Simulation summary

Experiment gives SiO2 (P41212) a shear modulus of 39.1 GPa (single crystal, Brillouin scattering), a Young's modulus of 65 GPa (low cristobalite, 296 K), a C11 of 59.4 GPa (Brillouin scattering), a C12 of 3.8 GPa (single crystal, Brillouin scattering) and a C13 of -4.4 GPa (Brillouin scattering). Within PBEsol, alpha-cristobalite SiO2 in P41212 is found to have an arithmetic mean of the Voigt and Reuss shear moduli of 39.54 GPa, a Young's modulus (Voigt–Reuss–Hill average) of 59.68 GPa, a second-order elastic constant C11 of 52.00 GPa, a second-order elastic constant C12 of 3.47 GPa and a second-order elastic constant C13 of -8.10 GPa.
ordered Sc₀.₅In₀.₅N in #156 was studied in PET-MAD-S 1.6 (machine-learned potential), where its arithmetic mean of the Voigt and Reuss shear moduli equals 121.2 GPa, its Young's modulus (Voigt–Reuss–Hill average) equals 301.7 GPa, its second-order elastic constant C11 equals 387.2 GPa, its second-order elastic constant C12 equals 111.0 GPa, its second-order elastic constant C13 equals 95.98 GPa and its second-order elastic constant C33 equals 387.4 GPa.
Within SevenNet-0 (machine-learned potential), CuNbO3 in R-3c is found to have an arithmetic mean of the Voigt and Reuss shear moduli of 55.59 GPa, a Young's modulus (Voigt–Reuss–Hill average) of 152.8 GPa, a second-order elastic constant C11 of 309.6 GPa, a second-order elastic constant C12 of 193.1 GPa, a second-order elastic constant C13 of 156.9 GPa and a second-order elastic constant C33 of 229.5 GPa.
Sc2InN3 in P-3m1 was studied in PBEsol, where its arithmetic mean of the Voigt and Reuss shear moduli equals 124.6 GPa, its Young's modulus (Voigt–Reuss–Hill average) equals 310.1 GPa, its second-order elastic constant C11 equals 400.6 GPa, its second-order elastic constant C12 equals 112.6 GPa and its second-order elastic constant C13 equals 102.4 GPa.